Computed values

In$_2$Al$_3$P$_2$As$_3$ (space group R3m)
functional: GGA-PBEsol
lattice parameter along the a axis: 4.071 angstrom
lattice parameter c: 49.87 angstrom

AuAg3 (space group P-6m2)
functional: GGA-PBEsol
lattice parameter along the a axis: 2.855 angstrom
lattice parameter c: 9.471 angstrom

lanthanum chromium oxide (space group R-3c), cobalt dopant on a chromium site, 1 of 6 replaced
functional: GGA-PBE
lattice parameter along the a axis: 5.546 angstrom
lattice parameter c: 13.26 angstrom
average bond length at the dopant site (6 nearest neighbors): 1.956 angstrom
atomic volume change ΔΩ/Ω$_0$: -0.891 %

ordered In$_{0.5}$Ga$_{0.5}$N (space group R3m)
functional: GGA-PBE
lattice parameter along the a axis: 3.393 angstrom
lattice parameter c: 33.49 angstrom

AlBAsSb (space group R3m)
functional: GGA-PBE
lattice parameter along the a axis: 3.883 angstrom
lattice parameter c: 19.46 angstrom
density ρ: 4.595 g cm⁻³
mean distance to the closest neighbouring atom: 2.250 angstrom
closest atom–atom distance: 2.104 angstrom

copper chromium disulfide (space group R3m)
functional: r²SCAN
lattice parameter along the a axis: 3.512 angstrom
lattice parameter c: 18.34 angstrom
experiment: a = 3.492, c = 18.87 Å

FeB-type thorium monosilicide, yttrium dopant on a thorium site, 1 of 16 replaced
functional: r²SCAN
lattice parameter along the a axis: 7.976 angstrom
lattice parameter b: 4.112 angstrom
lattice parameter c: 5.912 angstrom
average bond length at the dopant site (7 nearest neighbors): 3.080 angstrom
atomic volume change ΔΩ/Ω$_0$: -0.632 %

YCo$_2$Ge$_2$ (space group I4/mmm)
functional: GGA-PBEsol
lattice parameter along the a axis: 3.907 angstrom
lattice parameter c: 10.03 angstrom
density ρ: 7.635 g cm⁻³
mean distance to the closest neighbouring atom: 2.455 angstrom
closest atom–atom distance: 2.308 angstrom
experiment: a = 3.97, c = 10.06 Å (ThCr2Si2-type tetragonal, 300 K, powder x-ray diffraction)